First-principles data

Ga2LuN12Sc8Y [C2/m, #12] | DFT (PBEsol) | average volume per atom 11.4 Å^3/atom
EuTe (europium monotelluride) [Fm-3m, #225], under uniaxial strain of +2% in the [111] direction, other dimensions fixed | DFT (PBE) | mean Fermi velocity ⟨vF⟩ 1.606 10⁵ m/s | maximum local spin moment 6.802 μ_B; vs observed: unstrained EuTe (NaCl type, Fm-3m): ordered moment = 6.94 μB (for Eu, extrapolated to 0 K)
NbMo [Cmmm], -1.5% biaxial strain in the (100) plane | DFT (PBE) | average volume per atom 16.5 Å^3/atom
SnZnTe2 [R3m] | HSE06@PBE | calculated band gap 0.50 eV
TaMoSe3S [P3m1] | r2SCAN+rVV10 (remark: doubtful: it includes the strain energy of another functional's geometry) | formation energy per atom -0.88 eV atom⁻¹
CuO (copper monoxide), isolated sheet, using the SnO cell parameters | SevenNet-l3i5 (machine-learned potential) (remark: doubtful) | maximum phonon frequency at Γ (simulation cell) 577.6 1/cm
Ti4Co7Ge3Si3 [R3m] | PET-OMat-S (machine-learned potential) | average volume per atom 12.8 Å^3/atom
Nb2WMoS8 (niobium tungsten molybdenum sulfide) [P-6m2, #187], [11-20] axis strained uniaxially by +0.5% | rev-vdW-DF2 | average volume per atom 18.6 Å^3/atom
ClFe2Sb, isolated sheet | DFT (PBEsol) | DOS within ~0.2 eV of EF 0.392 states/eV per atom | spin polarisation of the electronic states near the Fermi level 32.88 % | maximum local spin moment 2.377 μ_B
CdSn3Cu2O6 (cadmium tin copper oxide) [P4mm, #99], (001) plane strained biaxially by -2.25% | PBE+D3(BJ) | DOS within ~0.4 eV of EF 0.227 states/eV per atom | spin polarisation of the electronic states near the Fermi level -1.69 % | maximum local spin moment 0.103 μ_B | elastic strain energy 10.14 meV per atom | half-trace of the in-plane stress tensor (compression negative) -4.959 GPa
Cd2Hg2S3Se [P3m1, #156] | DFT (PBE) | bulk modulus B0 49 GPa
PbS2Se2Sn3, isolated sheet, under an in-plane biaxial strain of +0.75% | optB88-vdW (remark: doubtful) | VBM depth below vacuum 4.63 eV
SrHfO3 (strontium hafnium oxide) [P4mm, #99] | DFT (PBEsol) | mass density 7.515 g/cm³ | average distance from each atom to its closest neighbor 2.176 Å | lattice parameter a 4.102 Å | unit cell dimension c 4.125 Å | ⟨d⟩ from the Hf site to its 6 NNs 2.057 Å; vs observed: SrHfO3 (perovskite): density = 7.74 g/cm³ (from unit-cell volume)
Ag2GePbSe4 [I-4, #82], [110] axis strained uniaxially by -1% | DFT (PBE) | calculated minimum vertical band gap 1.011 eV
intermetallic EuGa3Al [I4mm, #107], [001] axis strained uniaxially by +2.4% | DFT (PBE) | maximum local spin moment 6.564 μ_B | elastic strain energy 2.864 meV per atom | uniaxial tensile stress (negative in compression) 1.910 GPa
intermetallic HfVCd [I4mm, #107] | DFT-LDA | DOS within ~0.2 eV of EF 1.014 states/eV per atom | mean Fermi velocity ⟨vF⟩ 2.643 10⁵ m/s
CuScF4 (copper scandium fluoride) [R-3m, #166] | DFT (PBEsol) | me* 0.59 m_e
In2GaAlSb4 [Pmm2] | DFT (PBEsol) | polycrystalline shear modulus in the Voigt-Reuss-Hill approximation 23.96 GPa | VRH Young's modulus 61.34 GPa | polycrystalline Poisson's ratio ν (Hill average) 0.280 | Vickers hardness (empirical model) 3.618 GPa | longitudinal sound velocity vl (polycrystalline) 3.836 km/s | polycrystalline shear wave velocity 2.120 km/s
ordered Ga0.75Al0.25N [P3m1, #156], (0001) plane strained biaxially by +0.5% | HSE06@PBE | calculated minimum vertical band gap 3.806 eV; vs observed: Ga0.75Al0.25N (alloy, P63mc): band gap = 3.95 eV (film, 106 nm, 300 K, spectroscopic ellipsometry)
Cd2S3SeZn2 [Cm, #8] | Stillinger-Weber (force field) | bulk modulus B0 69 GPa
SnSi3 [Fmm2], +5.4% shear strain between [100] and [001] | DFT-LDA | elastic strain energy 9.146 meV per atom | stress in shear 2.262 GPa
ZrGeS3Se [P3m1] | PBE+D3(BJ) | formation energy per atom -0.91 eV atom⁻¹
B1 zinc monoxide | GW (G0W0 from PBE) | calculated minimum vertical band gap 3.429 eV; vs observed: ZnO (P63mc): band gap = 3.3 eV (298 K)
TeSe2 [P43212], +2% biaxial strain in the (110) plane | DFT (PBEsol) | hole eff. mass (directional harmonic avg.) 0.479 m_e